Formula & Symmetry & Case & Functional & Result & measured \\
\hline
NiO (nickel monoxide) & R-3m & - & DFT-PBEsol & maximum local spin moment 1.300 Bohr magnetons & ordered moment 1.8 μB (NaCl type, rhombohedrally distorted, for Ni) \\
Zr$_{3}$GeO$_{8}$ & P4/mmm & - & DFT-r2SCAN & cell volume per atom 11 A^3/atom & Zr3GeO8 (I-42m): volume 10.91 Å³/atom (diffraction) \\
rutile-type cupric fluoride & P4$_{2}$/mnm & - & DFT-PBEsol & calculated bandgap energy 0.0 eV & - \\
SrSi & Cmcm & on the lattice of CaSi & LAK & mean density of states in a window of roughly ±0.2 eV centred on E$_{F}$ 0.259 states/eV per atom; mean Fermi velocity ⟨v$_{F}$⟩ 3.698 10⁵ m/s & - \\
MgSn$_{5}$O$_{6}$ & Cm & pressure: 3 GPa & SevenNet-l3i5+D3(BJ) (machine-learned potential) & cell volume per atom 16 A^3/atom & - \\
ordered AlTe$_{0.5}$Se$_{0.25}$S$_{0.25}$ & P3m1 & uniaxial [1-100] strain of -2% & PBE+D3(BJ) & a-axis length 3.802 Å; lattice parameter c 16.53 Å; density 3.757 g/cm^3; average nearest-neighbour interatomic distance 2.504 Å; minimum first-shell coordination distance d$_{min}$ of Se 2.469 Å; longest Se bond length in the first coordination shell 2.484 Å & - \\
Cd5S3Se2 & Cm & -1.5% biaxial strain in the (001) plane & DFT-r2SCAN & hole effective mass (harmonic mean over directions) 0.306 m_e & - \\
Li$_{2}$FeP$_{2}$Te$_{6}$ & P312 & - & r2SCAN+rVV10 & calculated bandgap energy 0.3 eV & - \\